{"formula": "cubic WO3", "xc": "r2SCAN", "remark": "without LO-TO splitting", "highest zone-center phonon frequency [cm⁻¹]": 575}
{"formula": "Ca5As6P2", "sg": "C2/m", "xc": "r2SCAN", "remark": "without LO-TO splitting", "highest zone-center phonon frequency [cm⁻¹]": 388}
{"formula": "ScAlO3", "sg": "R3c", "xc": "PBEsol", "remark": "without LO-TO splitting", "highest zone-center phonon frequency [cm⁻¹]": 697}
{"formula": "spinel-type BeP2N4", "xc": "r2SCAN", "remark": "without LO-TO splitting", "highest zone-center phonon frequency [cm⁻¹]": 977}
{"formula": "Li2AgSb", "sg": "F-43m", "xc": "r2SCAN", "remark": "without LO-TO splitting", "highest zone-center phonon frequency [cm⁻¹]": 304}
{"formula": "beta-Li3VO4", "expt.": "highest zone-centre phonon 884 cm⁻¹ (powder, infrared absorption)", "xc": "r2SCAN", "remark": "without LO-TO splitting", "highest zone-center phonon frequency [cm⁻¹]": 852}
{"formula": "InF3", "sg": "R-3c", "xc": "r2SCAN", "remark": "without LO-TO splitting", "highest zone-center phonon frequency [cm⁻¹]": 596}
{"formula": "KAlF4", "sg": "P4/mbm", "xc": "r2SCAN+rVV10", "remark": "without LO-TO splitting", "highest zone-center phonon frequency [cm⁻¹]": 670}
{"formula": "TlI3", "sg": "C2/m", "xc": "r2SCAN+rVV10", "remark": "without LO-TO splitting", "highest zone-center phonon frequency [cm⁻¹]": 116}
{"formula": "Ag2AlBSe4", "sg": "I-4", "xc": "r2SCAN+rVV10", "remark": "without LO-TO splitting", "highest zone-center phonon frequency [cm⁻¹]": 545}
{"formula": "α-BaCu2Se2", "xc": "r2SCAN", "remark": "without LO-TO splitting", "highest zone-center phonon frequency [cm⁻¹]": 196}
{"formula": "OsAsP", "sg": "Pmn21", "xc": "r2SCAN+rVV10", "remark": "without LO-TO splitting", "highest zone-center phonon frequency [cm⁻¹]": 481}
{"formula": "RbB2F7", "sg": "Cm", "xc": "r2SCAN+rVV10", "remark": "without LO-TO splitting", "highest zone-center phonon frequency [cm⁻¹]": 1260}
{"formula": "CsMgSb", "sg": "P63/mmc", "xc": "r2SCAN+rVV10", "remark": "without LO-TO splitting", "highest zone-center phonon frequency [cm⁻¹]": 267}
{"formula": "Pb2OClF", "sg": "Cmme", "xc": "r2SCAN", "remark": "without LO-TO splitting", "highest zone-center phonon frequency [cm⁻¹]": 453}
{"formula": "LiCaSb", "sg": "Pnma", "xc": "r2SCAN+rVV10", "remark": "without LO-TO splitting", "highest zone-center phonon frequency [cm⁻¹]": 369}